Computed values

Calculations on the (100) surface of Ga3AsSb2 [Imm2] (8.6 Å film) with HSE03 yield a computed Eg of 1.19 eV.
With HSE06@PBE, we obtain for ordered Cs0.5Rb0.5H [P4/mmm] a computed Eg of 2.98 eV.
With HSE06@PBE, we obtain for a sheet of Bi2Te3 [R-3m] (2 layers) a computed Eg of 0.85 eV. As measured, Bi2Te3 (rhombohedral tetradymite, R-3m) has a band gap of 0.14 eV (film, 10 layers, 300 K, ARPES).
Calculations on WMoS2Se2 [Cm] with PBE0@PBE yield a computed Eg of 1.84 eV. In the lab, WMoS2Se2 (alloy, P63/mmc) shows an optical gap of 1.74 eV (nanostructure, UV-Vis absorbance).